Calculated properties

Compound & Symmetry & Case & Method & Result & expt. \\
\hline
HgCd3S3Te & P3m1 & - & Stillinger-Weber (force field) & K_0 57 GPa & - \\
Au2In2C3 & R3m & - & PET-MAD-S 1.6 (machine-learned potential) & enthalpy of formation 1.31 eV/atom & - \\
fcc Ir & Fm-3m & - & HSE06 & theoretical band gap 0.00 eV & band gap 0 eV (a metal, no gap) \\
Na2O & P-3m1 & - & r2SCAN & D_calc 1.857 g/cm3; mean distance to the closest neighbouring atom 2.284 Å; cell length a 3.648 Å; minimum distance from Na to any other atom 2.284 Å & Na2O (Fm-3m): density 2.395 g/cm³ \\
Cu2GeS3 & Imm2 & +4.5% biaxial strain in the (100) plane & PBEsol & electronic density of states near the Fermi level (within about 0.2 eV) 0.079 states/eV per atom; strain energy E_s 29.94 meV/atom; avg. in-plane stress (+ = tension) 5.874 GPa & - \\
SrRuO3 & P63mc & at 15 GPa & PBEsol & mean atomic volume 11.5 Å³ per atom & SrRuO3 (Pnma) at ambient pressure: volume 12.08 Å³/atom (diffraction) \\
SnGe2SeTe2 & Cm & -0.75% uniaxial strain along [010] & PBEsol & strain energy E_s 0.342 meV/atom; uniaxial normal stress (compression negative) -0.506 GPa & - \\
Ni2CuAl5 & Imm2 & - & r2SCAN & mean atomic volume 13.1 Å³ per atom & - \\